Calculated properties

* ZnCd₄STeSe₃ (C2), +2.4% [010] uniaxial strain: r2SCAN calculated E_gap 0.98 eV
* Sn₄ReCr₃W₄ (Amm2): HSE06 E_f 0.36 eV atom⁻¹
* LuI₃ (P6₃/m), sheared by +5.4% between the [0001] and [112̄0] axes: HSE06+D3 (remark: doubtful: the differences between the cells may be largely numerical noise or rounding) effective mass of electrons 0.72 m_e
* GaSb (Pa-3), -0.8% biaxial strain in the (111) plane: HSE06 calculated E_gap 0.00 eV [lab value: unstrained GaSb (zinc blende, F-43m): band gap = 0.72 eV (300 K, optical absorption)]